Calculated properties

Crystal; Space group; System; observed; Functional; Result
Pb₂SSe; #38; -; -; r²SCAN+rVV10; "a 4.358 Å; lattice parameter b 4.213 Å; c 11.86 Å; mass density 8.015 g/cm³; average nearest-neighbor distance ⟨dNN⟩ 2.748 Å"
AlInSc₂N₄; #65; -1% strain applied along the [100] axis; -; DFT-PBE; "a 6.265 Å; lattice parameter b 9.029 Å; c 3.145 Å; mass density 5.371 g/cm³; average nearest-neighbor distance ⟨dNN⟩ 2.182 Å; smallest first-neighbour distance of indium 2.336 Å"
NbTaSe₈; #89; (001) biaxial strain, ε = +2.4%; -; DFT-PBE; "a 6.136 Å; c 6.448 Å; mass density 6.194 g/cm³; average nearest-neighbor distance ⟨dNN⟩ 2.645 Å; smallest first-neighbour distance of selenium 2.632 Å; d_max from Se to its first coordination shell 2.703 Å"
Zr₂N₂O; #139; at p = 1.5 GPa; -; DFT-PBEsol; "a 3.976 Å; c 11.00 Å; mass density 4.324 g/cm³; average nearest-neighbor distance ⟨dNN⟩ 2.029 Å; smallest first-neighbour distance of nitrogen 2.142 Å; d_max from N to its first coordination shell 2.142 Å"
LaYCuS4; I4mm; at 10 GPa; -; DFT-PBEsol; "a 4.101 Å; c 14.99 Å; mass density 5.526 g/cm³; average nearest-neighbor distance ⟨dNN⟩ 2.429 Å; smallest first-neighbour distance of copper 2.199 Å; d_max from Cu to its first coordination shell 2.213 Å"
GeZn₂PSb; #99; -; -; DFT-PBE; "a 3.967 Å; c 7.145 Å; mass density 5.259 g/cm³; average nearest-neighbor distance ⟨dNN⟩ 2.685 Å; smallest first-neighbour distance of zinc 2.611 Å; d_max from Zn to its first coordination shell 3.011 Å"
SiGe; #156; (0001) biaxial strain, ε = +3%; -; DFT-PBEsol; "a 4.040 Å; c 12.71 Å; mass density 3.723 g/cm³; average nearest-neighbor distance ⟨dNN⟩ 2.410 Å; smallest first-neighbour distance of silicon 2.352 Å; d_max from Si to its first coordination shell 2.452 Å"
CdAu₃; #225; -; -; DFT (r2SCAN); "a 6.632 Å; mass density 16.02 g/cm³; average nearest-neighbor distance ⟨dNN⟩ 2.872 Å"
AlGaN₂; #156; (0001) biaxial strain, ε = +1.5%; -; DFT-PBE; "a 3.219 Å; c 5.107 Å; mass density 4.519 g/cm³; average nearest-neighbor distance ⟨dNN⟩ 1.933 Å; smallest first-neighbour distance of gallium 1.969 Å; d_max from Ga to its first coordination shell 1.988 Å"
Bi₂Mn₃Zr₃; #155; non-spin-polarized; -; DFT-PBE; "a 7.566 Å; c 8.872 Å; mass density 9.702 g/cm³; average nearest-neighbor distance ⟨dNN⟩ 2.710 Å"
PtSnS₂Se₂; #6; -2.4% strain applied along the [010] axis; -; PBE+D3(BJ); "a 6.449 Å; lattice parameter b 3.620 Å; c 10.97 Å; mass density 6.947 g/cm³; average nearest-neighbor distance ⟨dNN⟩ 2.529 Å; smallest first-neighbour distance of sulfur 2.418 Å"
Cd₄Se₃Te; #156; +1.5% strain applied along the [0001] axis; -; DFT (r2SCAN); "a 4.394 Å; c 14.62 Å; mass density 5.528 g/cm³; average nearest-neighbor distance ⟨dNN⟩ 2.687 Å; smallest first-neighbour distance of selenium 2.663 Å; d_max from Se to its first coordination shell 2.683 Å"
Al₂Cu₃Ag₃; #166; (0001) biaxial strain, ε = -3.6%; -; DFT-PBEsol; "a 4.148 Å; c 21.87 Å; mass density 8.684 g/cm³; average nearest-neighbor distance ⟨dNN⟩ 2.519 Å; smallest first-neighbour distance of copper 2.468 Å; d_max from Cu to its first coordination shell 3.201 Å"
Al₂Ga₄N₃P₃; #156; at p = 6 GPa; -; DFT-PBEsol; "a 3.440 Å; c 17.13 Å; mass density 4.425 g/cm³; average nearest-neighbor distance ⟨dNN⟩ 2.064 Å; smallest first-neighbour distance of aluminum 2.030 Å; d_max from Al to its first coordination shell 2.309 Å"
InGa2N3; Cmc21; -; -; DFT-PBEsol; "a 9.905 Å; lattice parameter b 5.713 Å; c 5.335 Å; mass density 6.519 g/cm³; average nearest-neighbor distance ⟨dNN⟩ 1.982 Å"
Bi₂MnSe₂Te₂; #160; -; -; PBE+D3(BJ); "a 4.162 Å; c 38.97 Å; mass density 7.549 g/cm³; average nearest-neighbor distance ⟨dNN⟩ 2.867 Å; smallest first-neighbour distance of bismuth 2.868 Å; d_max from Bi to its first coordination shell 3.219 Å"
Sn₂NiLiO₆; #15; -; -; PBE+U; "a 11.31 Å; lattice parameter b 8.229 Å; c 5.924 Å; lattice parameter β (conventional cell) 112.3 °"
Sn₂Cu₁₂SiGe; #42; -; -; DFT-PBE; "a 8.505 Å; lattice parameter b 11.06 Å; c 9.293 Å; mass density 8.366 g/cm³; average nearest-neighbor distance ⟨dNN⟩ 2.594 Å; smallest first-neighbour distance of germanium 2.624 Å"
W₃TaSe₅Te₃; #6; -0.75% strain applied along the [100] axis; -; PBE+D3(BJ); "a 5.836 Å; lattice parameter b 3.402 Å; c 13.15 Å; mass density 9.602 g/cm³; average nearest-neighbor distance ⟨dNN⟩ 2.589 Å; smallest first-neighbour distance of tellurium 2.714 Å"
YTaO4; P-4m2; at 4.5 GPa; YTaO4 (phase not stated) at ambient pressure: density = 7.5 g/cm³ (Nb-activated phosphor); DFT-PBEsol; "a 3.535 Å; c 5.276 Å; mass density 8.406 g/cm³; average nearest-neighbor distance ⟨dNN⟩ 2.095 Å; mean bond length between the Y site and its 8 nearest neighbours 2.295 Å"
Ga2AlBN4; Cm; at 1.5 GPa; -; rVV10; "a 13.94 Å; lattice parameter b 2.962 Å; c 5.252 Å; mass density 3.854 g/cm³; average nearest-neighbor distance ⟨dNN⟩ 1.687 Å; smallest first-neighbour distance of nitrogen 1.436 Å"
nickel(IV) oxide; #166; -; -; PBE+D3(BJ); "a 2.814 Å; c 14.32 Å; mass density 4.600 g/cm³; average nearest-neighbor distance ⟨dNN⟩ 1.880 Å; smallest first-neighbour distance of oxygen 1.880 Å; d_max from O to its first coordination shell 1.880 Å"
3R-CaSi2; R-3m; -; "a = 3.825, c = 15.882 Å (3-layer polytype, powder X-ray diffraction); CaSi2 (C12, R-3m): density = 2.5 g/cm³"; DFT-PBEsol; "a 3.809 Å; c 15.66 Å; mass density 2.435 g/cm³; average nearest-neighbor distance ⟨dNN⟩ 2.622 Å; smallest first-neighbour distance of silicon 2.405 Å; d_max from Si to its first coordination shell 2.405 Å"
ScKSTe; #160; -1.5% strain applied along the [112̄0] axis; -; DFT-PBE; "a 4.051 Å; c 23.52 Å; mass density 3.667 g/cm³; average nearest-neighbor distance ⟨dNN⟩ 2.857 Å; smallest first-neighbour distance of sulfur 2.654 Å; d_max from S to its first coordination shell 2.682 Å"
δ-gallium monoselenide; -; +0.5% strain applied along the [112̄0] axis; "unstrained GaSe (4-layer polytype, P63mc): a = 3.755, c = 31.99 Å (crystal structure determination); unstrained GaSe (hexagonal, layered): density = 5.03 g/cm³"; r²SCAN+D3(BJ); "a 3.756 Å; c 32.04 Å; mass density 5.030 g/cm³; average nearest-neighbor distance ⟨dNN⟩ 2.443 Å; smallest first-neighbour distance of selenium 2.456 Å; d_max from Se to its first coordination shell 2.460 Å"
SnTiPb₂O₆; #99; -2.4% strain applied along the [001] axis; -; DFT (LDA); "a 5.611 Å; c 4.013 Å; mass density 8.898 g/cm³; average nearest-neighbor distance ⟨dNN⟩ 2.036 Å; smallest first-neighbour distance of titanium 1.775 Å; d_max from Ti to its first coordination shell 1.951 Å"
nisbite (nickel diantimonide); -; -; a = 5.184, b = 6.318, c = 3.481 Å (diffraction, on the paper's own axes), density = 8 g/cm³ (nisbite, calculated from X-ray cell); DFT-PBE; "a 5.221 Å; lattice parameter b 6.369 Å; c 3.896 Å; mass density 7.748 g/cm³; average nearest-neighbor distance ⟨dNN⟩ 2.557 Å"
α-LiGaO2; R-3m; -0.5% uniaxial strain along [0001]; "unstrained LiGaO2 (orthorhombic, class 2mm, Pna21): density = 4.19 g/cm³; unstrained LiGaO2 (α, trigonal, R-3m): a = 2.911, c = 14.47 Å"; DFT-PBEsol; "a 2.918 Å; c 14.36 Å; mass density 5.114 g/cm³; average nearest-neighbor distance ⟨dNN⟩ 2.036 Å; smallest first-neighbour distance of gallium 2.003 Å; d_max from Ga to its first coordination shell 2.003 Å"
Li2MgSnGe2; R3m; +0.8% biaxial strain in the (0001) plane; -; DFT-PBE; "a 4.536 Å; c 21.98 Å; mass density 3.843 g/cm³; average nearest-neighbor distance ⟨dNN⟩ 2.687 Å; smallest first-neighbour distance of tin 2.680 Å; d_max from Sn to its first coordination shell 3.324 Å"
ZnBeS₂; #156; (0001) biaxial strain, ε = +3%; -; DFT-PBE; "a 3.749 Å; c 5.950 Å; mass density 3.176 g/cm³; average nearest-neighbor distance ⟨dNN⟩ 2.198 Å; smallest first-neighbour distance of zinc 2.333 Å; d_max from Zn to its first coordination shell 2.346 Å"
Ga₅CoY; #123; (001) biaxial strain, ε = +4.5%; unstrained Ga5CoY (HoCoGa5-type tetragonal, P4/mmm): a = 4.213, c = 6.793 Å (single crystal, 296 K, single-crystal X-ray diffraction); DFT-PBE; "a 4.418 Å; c 6.661 Å; mass density 6.342 g/cm³; average nearest-neighbor distance ⟨dNN⟩ 2.676 Å; smallest first-neighbour distance of cobalt 2.547 Å; d_max from Co to its first coordination shell 2.547 Å"
SnK₂GeCl₆; #6; (100) biaxial strain, ε = +0.75%; -; DFT (r2SCAN); "a 5.700 Å; lattice parameter b 7.028 Å; c 7.902 Å; mass density 2.637 g/cm³; average nearest-neighbor distance ⟨dNN⟩ 2.587 Å; smallest first-neighbour distance of chlorine 2.327 Å"